Simulation summary

r2SCAN+rVV10 predicts that MnRe2O8 [P-3m1, #164] has a largest atomic magnetic moment of 4.09 Bohr magnetons, a μ0M of 0.00 T and an energy change from FM to the most stable non-FM ordering of -8 meV per magnetic atom.
r²SCAN gives La2CuCoO6 [R-3, #148] a largest atomic magnetic moment of 0.82 Bohr magnetons, a μ0M of 0.20 T and an energy change from FM to the most stable non-FM ordering of 48 meV per magnetic atom.
GGA-PBE predicts that Gd3Ni2 [P-4c2, #116] has a largest atomic magnetic moment of 6.97 Bohr magnetons, a μ0M of 0.00 T, an absolute DOS spin polarization at EF of 0.0 % and an energy change from FM to the most stable non-FM ordering of -1 meV per magnetic atom. Experiment gives Gd3Ni2 (C2/m) a net moment of 4.2 μB/atom (at 5 K, by magnetisation, on a polycrystal).
r²SCAN predicts that CeNi4Zn [P-6m2, #187] has a largest atomic magnetic moment of 0.43 Bohr magnetons, a μ0M of 0.02 T, an absolute DOS spin polarization at EF of 30 % and an energy change from FM to the most stable non-FM ordering of 3.8 meV per magnetic atom.
HSE06 predicts that LiMoF4 [Cmmm, #65] has a largest atomic magnetic moment of 1.41 Bohr magnetons and a μ0M of 0.00 T.
r²SCAN predicts that Mn2InAsTe [I4mm, #107] has a largest atomic magnetic moment of 3.99 Bohr magnetons, a μ0M of 0.00 T and an energy change from FM to the most stable non-FM ordering of -394.9 meV per magnetic atom.
r²SCAN gives USeS [P-62m, #189] a largest atomic magnetic moment of 1.94 Bohr magnetons, a μ0M of 0.00 T, an absolute DOS spin polarization at EF of 0.0 % and an energy change from FM to the most stable non-FM ordering of -36 meV per magnetic atom. Measurements on USeS (Pnma) find a saturation moment per atom of 0.3633 μB (2 K, SQUID magnetometry).
r²SCAN gives Zn2TcO4 [Imm2, #44] a largest atomic magnetic moment of 1.30 Bohr magnetons, a μ0M of 0.00 T and an energy change from FM to the most stable non-FM ordering of -195 meV per magnetic atom.